DFT results

Compound	Symmetry	Case	Method	Remark	Result	experimental value
pyroxene-type BiGaO₃	-	-	DD-PBE0	-	theoretical largest eigenvalue gap in the neighborhood of the Fermi level 3.606 eV; theoretical energy of the lowest unoccupied state relative to the highest occupied state 3.606 eV	-
orthorhombic NaBi₃O₄Br₂	Amm2	-	HISS+SOC	-	theoretical largest eigenvalue gap in the neighborhood of the Fermi level 3.228 eV; theoretical energy of the lowest unoccupied state relative to the highest occupied state 3.228 eV	-
LiFeSiO4	Pc	-	HSE06	-	theoretical largest eigenvalue gap in the neighborhood of the Fermi level 4.332 eV; theoretical energy of the lowest unoccupied state relative to the highest occupied state 4.332 eV; highest spin moment of any atom 4.007 μ_B	-
monoclinic ordered Cd₀.₄Zn₀.₆S₀.₄Se₀.₆	Cm	v_Zn× defect (next to 3 S and 1 Se), calculated in a cell of 30 atoms	OFR2	doubtful: the moment doesn't fit the electron count, so bands are partly filled on this k-mesh	theoretical largest eigenvalue gap in the neighborhood of the Fermi level 1.223 eV; theoretical energy of the lowest unoccupied state relative to the highest occupied state 0.000 eV	-
hexagonal Ga₂S₃	-	-	DD-RSH-CAM	-	theoretical largest eigenvalue gap in the neighborhood of the Fermi level 3.450 eV; theoretical energy of the lowest unoccupied state relative to the highest occupied state 3.450 eV	Ga2S3 (α, monoclinic, Cc): optical gap = 3.44 eV
monoclinic BaGa₄O₇	C2/c	-	HSE06	-	theoretical largest eigenvalue gap in the neighborhood of the Fermi level 4.246 eV; theoretical energy of the lowest unoccupied state relative to the highest occupied state 4.246 eV	-
Cd3Zn2S3Te2	Cm	-	GW (G0W0 from HSE06)	-	theoretical largest eigenvalue gap in the neighborhood of the Fermi level 1.747 eV; theoretical energy of the lowest unoccupied state relative to the highest occupied state 1.747 eV	-
rhombohedral Sc₂Se₃	R3̄	v_Sc× defect (site 2 of 3), calculated in a cell of 40 atoms	HSE06	-	theoretical largest eigenvalue gap in the neighborhood of the Fermi level 1.806 eV; theoretical energy of the lowest unoccupied state relative to the highest occupied state 0.000 eV	undoped Sc2Se3 (Fddd): band gap = 2.13 eV
orthorhombic Cs₂PtCl₂Br₂	Pmm2	-	HSE03	-	theoretical largest eigenvalue gap in the neighborhood of the Fermi level 3.102 eV; theoretical energy of the lowest unoccupied state relative to the highest occupied state 3.102 eV	-
Sr2GeO4	P21/c	Si substituting for O (site 3 of 4), 1 in 16	HSE06	-	theoretical largest eigenvalue gap in the neighborhood of the Fermi level 2.196 eV; theoretical energy of the lowest unoccupied state relative to the highest occupied state 2.196 eV	-
monoclinic NaLiZnO₂	C2/m	Co_Li defect, substituted fraction x = 1/6	HSE06	doubtful	theoretical largest eigenvalue gap in the neighborhood of the Fermi level 0.847 eV	-
cubic MgO₂	-	-	PBEsol	-	theoretical largest eigenvalue gap in the neighborhood of the Fermi level 3.956 eV; theoretical energy of the lowest unoccupied state relative to the highest occupied state 3.956 eV	MgO2 (Pa-3): optical gap = 4.41 eV (nanostructure, UV-Vis absorption)